Simulation summary

crystal & space group & system & functional & remark & result & experiment \\
\hline
corundum-type Ta$_2$Mg$_4$O$_9$ & #165 & - & BLYP & - & static dielectric constant κ 13.8 & static permittivity 14 (ceramic, sintered at 1200 C) \\
orthorhombic CdCu$_2$GeS$_4$ & - & - & BEEF-vdW & - & a-axis length 7.829 Å; b lattice parameter 6.666 Å; c 6.402 Å & a = 7.702, b = 6.549, c = 6.293 Å (orthorhombic wurtzite-like, diffraction, on the paper's own axes) \\
LiClO$_4$ & #62 & - & PBEsol & - & volume 12.0 Å3/atom & volume 11.91 Å³/atom (173 K, diffraction) \\
InTlP$_2$Se$_6$ & #2 & - & HSE06 & it relaxed far from the starting structure & volume 30.3 Å3/atom & volume 26.06 Å³/atom (175 K, diffraction) \\
delafossite GaCuO$_2$ & #166 & - & r2SCANh & - & a-axis length 2.960 Å; c 17.104 Å & a = 2.977, c = 17.171 Å (delafossite) \\
LiOH & #129 & - & revPBE+D3 & - & a-axis length 3.540 Å; c 3.863 Å & a = 3.549, c = 4.334 Å (tetragonal, single crystal, single-crystal neutron diffraction) \\
zabuyelite (Li$_2$CO$_3$) & - & - & LDA & - & a-axis length 8.302 Å; b lattice parameter 4.915 Å; c 5.907 Å; angle β between lattice vectors a and c 116.07 deg & a = 8.361, b = 4.977, c = 6.196 Å (298 K, neutron powder diffraction, on the paper's own axes) \\
YbNaS$_2$ & #166 & - & PBE & - & a-axis length 3.963 Å; c 19.888 Å & a = 3.902, c = 19.91 Å (α-NaFeO2 type, X-ray diffraction) \\
K & #229 & - & r2SCAN+D4 & - & elastic modulus C$_{33}$ 4.1 GPa; elastic modulus C$_{44}$ 2.6 GPa; elastic modulus C$_{66}$ 2.6 GPa & C44 1.88 GPa (single crystal, 298 K, adiabatic) \\
La$_2$O$_6$S & #15 & - & r²SCAN & - & volume 13.8 Å3/atom & - \\
zinc-blende AlAs & F-43m & - & PBEsol & - & a-axis length 5.677 Å & a = 5.662 Å (sphalerite, 298 K) \\
CaB$_6$ & #221 & - & optB86b-vdW & - & formation energy from the elements -0.42 eV atom⁻¹ & formation enthalpy -28.6 kcal/mol (298 K) \\
SrSn2Se4 & Fdd2 & - & HSE06 & it relaxed far from the starting structure & calculated direct gap E$_g$^dir 2.08 eV & - \\
α-CuSCN & - & structure from r2SCAN relaxation & PBE0 & - & calculated direct gap E$_g$^dir 4.47 eV & CuSCN (rhombohedral beta-CuSCN, R3m): smallest direct gap 3.84 eV (film, UV-vis absorption) \\
stannite-type ZnCu$_2$GeSe$_4$ & - & - & PBE & - & calculated electronic band gap 0.00 eV & ZnCu2GeSe4 (I-4): band gap 1.38 eV (powder, diffuse reflectance) \\
cubic perovskite MnKF$_3$ & - & - & rev-vdW-DF2 & - & elastic modulus C$_{33}$ 117 GPa; elastic modulus C$_{44}$ 24.4 GPa; elastic modulus C$_{66}$ 24.4 GPa & C44 25.6 GPa (cubic, single crystal, Brillouin scattering) \\
V$_2$FeO$_4$ & #227 & - & BLYP & - & aggregate shear modulus 43.5 GPa; E$_{iso}$ 120 GPa; ν$_{iso}$ 0.382; elastic modulus C$_{11}$ 212 GPa; elastic modulus C$_{12}$ 150 GPa; elastic modulus C$_{13}$ 150 GPa & - \\
rock-salt KCl & Fm-3m & - & r2SCAN+rVV10, Reuss's bound at 300 K & - & K$_0$ 18 GPa & bulk modulus 17 GPa (300 K, isothermal) \\
GaP & - & - & HSE06+D3 & - & elastic modulus C$_{33}$ 149 GPa; elastic modulus C$_{44}$ 75.7 GPa; elastic modulus C$_{66}$ 75.7 GPa & C44 70.47 GPa (single crystal, 300 K) \\
GdScS3 & Pnma & - & revPBE+D3 & - & formation energy from the elements -2.17 eV atom⁻¹ & - \\
Mo$_2$Zr Laves phase & - & - & B3LYP & - & net magnetization 0.05 μ_B/atom & - \\
spinel Ti$_2$LiO$_4$ & #227 & - & vdW-DF-cx & - & net magnetization 0.00 μ_B/atom & - \\
Nb$_4$Sr$_5$O$_{15}$ & #165 & - & r2SCAN+D3 & - & volume 13.2 Å3/atom & volume 13.30 Å³/atom (293 K, diffraction) \\
Heusler AlTiNi$_2$ & - & - & vdW-DF2 & - & net magnetization 0.00 μ_B/atom & - \\
ZrSiO$_4$ & #141 & - & revPBE & - & elastic modulus C$_{33}$ 426 GPa; elastic modulus C$_{44}$ 96.0 GPa; elastic modulus C$_{66}$ 47.0 GPa & C33 500.4 GPa (zircon, 293 K, resonant ultrasound spectroscopy), C44 113.1 GPa (single crystal, 295 K, adiabatic), C66 49 GPa (single crystal, 295 K, adiabatic) \\
CaF$_2$ & #225 & - & B3LYP & - & elastic modulus C$_{33}$ 162 GPa; elastic modulus C$_{44}$ 31.8 GPa; elastic modulus C$_{66}$ 31.8 GPa & C44 33.7 GPa (single crystal, 298 K, adiabatic), C66 33.8 GPa (fluorite, single crystal) \\
YAP (AlYO$_3$) & - & - & PBEsol & - & K$_0$ 203 GPa & bulk modulus 192 GPa (isothermal equation of state from diffraction to 8.8 GPa) \\
V & Im-3m & - & RPBE & - & site-resolved spin magnetic moment of V 0.00 Bohr magnetons & - \\
CoS$_2$ & #205 & - & r2SCAN+D3 & - & formation energy from the elements -0.51 eV atom⁻¹ & formation enthalpy -33.5 kcal/mol (298 K) \\
layered LiCoO2 & R-3m, No. 166 & - & r2SCAN+D3 & the highest polar mode's & TO phonon frequency at Γ 592 cm-1 & - \\
Ti$_2$Yb$_2$O$_7$ & #227 & - & HSE06+D3 & - & a-axis length 9.927 Å & a = 10.091 Å (diffraction) \\
cubic AlN & #216 & - & MS2 & - & formation energy from the elements -1.50 eV atom⁻¹ & AlN (wurtzite, P63mc): formation enthalpy -318.4 kJ/mol, or -1.65 eV/atom (300 K) \\